Computed values

## tetragonal trizinc diphosphide [No. 98]
the learned potential PET-MAD, at its own relaxed structure and not DFT's results
MLIP-relaxed volume: 18.86 Å^3/atom
ML-potential energy of formation for structures optimised with the same potential: 0.184 eV per atom
MLIP energy above competing phases (MLIP-relaxed structures): 478 meV/atom
expt.: Zn3P2 (P42/nmc): volume = 18.59 Å³/atom (diffraction), formation enthalpy = -159.1 kJ/mol (298 K)

## triclinic Mo1 Nb2 Te4 [No. 2]
r2SCAN+rVV10 results
D_calc: 6.91 g cm⁻³
formation energy ΔEcp relative to the most competing phases: 51 meV/atom
E_coh: 4.64 eV per atom
N(EF): 0.36 per eV per atom